## Ru5Pt [No. 187], (0001) plane strained biaxially by +1.5%
DFT (PBE) results
D(E) averaged from about 0.2 eV below to about 0.2 eV above E_F: 0.990 states/eV per atom
E_strain: 11.06 meV atom⁻¹
mean in-plane stress (negative in compression): 8.288 GPa

## SrTaSn2Si2 [Amm2]
LDA (VWN) results
D(E) averaged from about 0.2 eV below to about 0.2 eV above E_F: 0.535 states/eV per atom

## AlB2-type tungsten diboride [No. 191]
DFT (r2SCAN) results
D(E) averaged from about 0.2 eV below to about 0.2 eV above E_F: 0.443 states/eV per atom
mean magnitude of the group velocity on the Fermi surface: 7.618 10⁵ m/s

## La2BiAlO6 [No. 123]
DFT (r2SCAN) results
D(E) averaged from about 0.2 eV below to about 0.2 eV above E_F: 0.255 states/eV per atom

## AgCu2Al [F-43m]
DFT (PBE) results
D(E) averaged from about 0.2 eV below to about 0.2 eV above E_F: 0.273 states/eV per atom
mean magnitude of the group velocity on the Fermi surface: 12.28 10⁵ m/s

## cubic scandium(III) nitride, using the HfN cell parameters
AM05 results
D(E) averaged from about 0.2 eV below to about 0.2 eV above E_F: 0.030 states/eV per atom
polycrystalline shear modulus in the Voigt-Reuss-Hill approximation: 161.8 GPa
VRH Young's modulus: 384.3 GPa
second-order elastic constant C11: 408.4 GPa
second-order elastic constant C12: 103.0 GPa
second-order elastic constant C44: 168.3 GPa

## C40 VSi2 [P6422]
DFT (PBE) results
D(E) averaged from about 0.2 eV below to about 0.2 eV above E_F: 0.587 states/eV per atom
polycrystalline shear modulus in the Voigt-Reuss-Hill approximation: 148.4 GPa
VRH Young's modulus: 347.0 GPa
second-order elastic constant C11: 366.3 GPa
second-order elastic constant C12: 56.18 GPa
second-order elastic constant C13: 74.52 GPa
observed: shear modulus 142 GPa, Young's modulus 331 GPa, C11 357.8 GPa (experimental value quoted from Chu et al. 1996), C12 50.6 GPa (experimental value quoted from Chu et al. 1996), C13 68.1 GPa (experimental value quoted from Chu et al. 1996)

## Ni4Al2BiSb [No. 6], +1% axial strain in the [001] direction
DFT (r2SCAN) results
D(E) averaged from about 0.2 eV below to about 0.2 eV above E_F: 0.388 states/eV per atom

## Co3NiSi4 [No. 146], using the Co3PdSi4 cell parameters
DFT (r2SCAN) results
D(E) averaged from about 0.2 eV below to about 0.2 eV above E_F: 0.406 states/eV per atom

## bismuth nickel oxide (BiNiO3) [No. 161]
DFT (PBE) results
D(E) averaged from about 0.2 eV below to about 0.2 eV above E_F: 0.509 states/eV per atom

## PbLaAl2O6 [No. 155]
DFT (PBE) results
D(E) averaged from about 0.2 eV below to about 0.2 eV above E_F: 0.248 states/eV per atom

## ordered Ta0.2Nb0.8N [No. 38], +1.6% equibiaxial strain in (001), other strain components zero
DFT (LDA) results
D(E) averaged from about 0.2 eV below to about 0.2 eV above E_F: 0.102 states/eV per atom

## platinum (Pt)
DFT (PBE) results
D(E) averaged from about 0.2 eV below to about 0.2 eV above E_F: 1.865 states/eV per atom
mean magnitude of the group velocity on the Fermi surface: 4.140 10⁵ m/s
polycrystalline shear modulus in the Voigt-Reuss-Hill approximation: 54.39 GPa
VRH Young's modulus: 152.3 GPa
second-order elastic constant C11: 312.6 GPa
second-order elastic constant C12: 223.8 GPa
observed: shear modulus 64.2 GPa (pure, drawn), Young's modulus 170 GPa (fcc), C11 346.7 GPa (cubic, single crystal), C12 245.8 GPa (single crystal, 300 K, inelastic X-ray scattering)

## CsCl-type lithium auride
DFT (PBEsol) results
D(E) averaged from about 0.2 eV below to about 0.2 eV above E_F: 0.251 states/eV per atom

## NbCu [No. 187]
DFT (PBEsol) results
D(E) averaged from about 0.2 eV below to about 0.2 eV above E_F: 0.785 states/eV per atom
mean magnitude of the group velocity on the Fermi surface: 5.100 10⁵ m/s

## NaLiNb2Se6 [No. 155], external pressure of 3 GPa
PW91 results
D(E) averaged from about 0.2 eV below to about 0.2 eV above E_F: 0.197 states/eV per atom

## zirconium(III) nitride (ZrN) [No. 194], (11-20) plane strained biaxially by -1%
SCAN results
D(E) averaged from about 0.2 eV below to about 0.2 eV above E_F: 0.252 states/eV per atom
E_strain: 4.512 meV atom⁻¹
mean in-plane stress (negative in compression): -5.936 GPa

## Fe5Mo3 [No. 229], (111) plane strained biaxially by +1.2%
DFT (PBE) results
D(E) averaged from about 0.2 eV below to about 0.2 eV above E_F: 1.097 states/eV per atom
spin polarisation in the vicinity of the Fermi level: 44.69 %
largest single-site spin moment (m_max): 2.503 μB
E_strain: 4.020 meV atom⁻¹
mean in-plane stress (negative in compression): 4.140 GPa

## metallic silver (Ag)
DFT (PBEsol) results
D(E) averaged from about 0.2 eV below to about 0.2 eV above E_F: 0.273 states/eV per atom
mean magnitude of the group velocity on the Fermi surface: 14.01 10⁵ m/s

## MoFe2B4 [Immm], -0.75% uniaxial strain along [001]
DFT (PBEsol) results
D(E) averaged from about 0.2 eV below to about 0.2 eV above E_F: 0.527 states/eV per atom
spin polarisation in the vicinity of the Fermi level: -60.77 %
largest single-site spin moment (m_max): 0.701 μB
E_strain: 0.726 meV atom⁻¹
uniaxial stress (+ tensile, − compressive): -3.829 GPa

## Au3CuNi2Sn2 [Amm2], -3.6% uniaxial strain along [100]
DFT (PBEsol) results
D(E) averaged from about 0.2 eV below to about 0.2 eV above E_F: 0.479 states/eV per atom
E_strain: 5.655 meV atom⁻¹
uniaxial stress (+ tensile, − compressive): -3.156 GPa

## PdPt3SiGe3 [No. 6], (010) plane strained biaxially by +0.8%
PBE+rVV10L results
D(E) averaged from about 0.2 eV below to about 0.2 eV above E_F: 0.253 states/eV per atom

## Bi2RuAlO6 [No. 12]
WC results
D(E) averaged from about 0.2 eV below to about 0.2 eV above E_F: 0.322 states/eV per atom
spin polarisation in the vicinity of the Fermi level: -24.46 %

## tin ditelluride (SnTe2) [No. 164]
rev-vdW-DF2 results
D(E) averaged from about 0.2 eV below to about 0.2 eV above E_F: 0.612 states/eV per atom
mean magnitude of the group velocity on the Fermi surface: 8.613 10⁵ m/s

## Mo2NbS5Se, sheet
SCAN results
D(E) averaged from about 0.2 eV below to about 0.2 eV above E_F: 0.302 states/eV per atom

## AuSn [P63/mmc], on the lattice of PtSn
LDA (VWN)+SOC results
D(E) averaged from about 0.2 eV below to about 0.2 eV above E_F: 0.306 states/eV per atom
mean magnitude of the group velocity on the Fermi surface: 10.73 10⁵ m/s

## InGa [C2/m]
LAK results
D(E) averaged from about 0.2 eV below to about 0.2 eV above E_F: 0.370 states/eV per atom
mean magnitude of the group velocity on the Fermi surface: 14.54 10⁵ m/s

## ordered W0.5Mo0.5Sb [No. 187]
DFT (r2SCAN) results
D(E) averaged from about 0.2 eV below to about 0.2 eV above E_F: 0.429 states/eV per atom
mean magnitude of the group velocity on the Fermi surface: 5.781 10⁵ m/s

## MgZnS2 [P4/mmm], on the lattice of MgZnSe2
DFT (PBE) results
remark: doubtful
D(E) averaged from about 0.2 eV below to about 0.2 eV above E_F: 0.056 states/eV per atom

## manganese bismuthide (MnBi) [No. 194], (0001) plane strained biaxially by +1.2%
DFT (r2SCAN) results
D(E) averaged from about 0.2 eV below to about 0.2 eV above E_F: 0.380 states/eV per atom
mean magnitude of the group velocity on the Fermi surface: 5.919 10⁵ m/s
spin polarisation in the vicinity of the Fermi level: -0.88 %
largest single-site spin moment (m_max): 3.794 μB
observed: unstrained MnBi (P63/mmc): ordered moment 3.5 μB (single crystal, for Mn, 300 K, single-crystal neutron diffraction)

## MnFePt6 [P4/mmm]
DFT (PBE) results
D(E) averaged from about 0.2 eV below to about 0.2 eV above E_F: 0.847 states/eV per atom
spin polarisation in the vicinity of the Fermi level: 1.00 %
largest single-site spin moment (m_max): 3.821 μB

## PdFe [No. 221]
DFT (LDA) results
remark: not the ground state
D(E) averaged from about 0.2 eV below to about 0.2 eV above E_F: 1.568 states/eV per atom
mean magnitude of the group velocity on the Fermi surface: 2.658 10⁵ m/s
spin polarisation in the vicinity of the Fermi level: -85.29 %
largest single-site spin moment (m_max): 2.923 μB
observed: PdFe (P4/mmm): ordered moment 3.01 μB (for Fe, extrapolated from room temperature to 0 K, by neutron diffraction)